- SnPtSe4 in #10: rev-vdW-DF2 ΔEf -0.38 eV atom⁻¹
- orthorhombic PdSe2 in #61, (100) surface plane, film 9.5 angstroms in thickness: PBE workfunction 4.86 eV; vs lab value: PdSe2 (puckered pentagonal layered, Pbca): work function = 4.88 eV (film, 20 layers, Kelvin probe force microscopy)
- cristobalite SiO2 in #92, Sb_Si, 25% Sb substitution: r2SCAN cell parameter a 5.003 angstrom, cell parameter along the c axis 7.641 angstrom, average distance from the impurity site to the 4 nearest atoms 1.971 angstrom, ΔV_atom/V_atom 9.511 %
- HgS in P63mc, (10-10) surface, 11.0 Å film: LDA E_surf 0.43 J/m^2
- orthorhombic Ca3NAs, (001) surface plane, film 6.6 angstroms in thickness: PBEsol+D3 ionisation energy 1.40 eV
- cubic KBH4 in #216, (110) surface plane, film 4.7 angstroms in thickness: PBE electron affinity (EA) 1.30 eV
- Al2GaAs3 in #156, (11-20) surface plane, film 4.0 angstroms in thickness: PBEsol E_surf 0.63 J/m^2
- Ta6C2N in #149, O_C (site 1 of 2), site fraction 1/6: r2SCAN ΔE_sub -1.65 eV
- Ge4CSi3 in #156: GFN1-xTB (tight binding) DOS within ~0.4 eV of EF 0.103 states/eV per atom, Ge5Si3–C5Si3 mixing energy (P3m1 endmembers as reference) 184.9 meV atom⁻¹
- W4Ag in #139: EAM (force field) atomic volume 16.4 Å3/atom
- wurtzite InAs in #186, (10-10) surface plane, film 14.9 angstroms in thickness: r2SCAN computed lowest direct band-gap energy E_dir 0.724 eV; vs lab value: InAs (wurtzite, P63mc): band gap = 0.44 eV (nanostructure, 300 K, polarized photocurrent spectroscopy)
- hexagonal diamond Si in #194, (0001) surface plane, 9.5 Å film with H-terminated surfaces: PBEsol ionisation energy 4.58 eV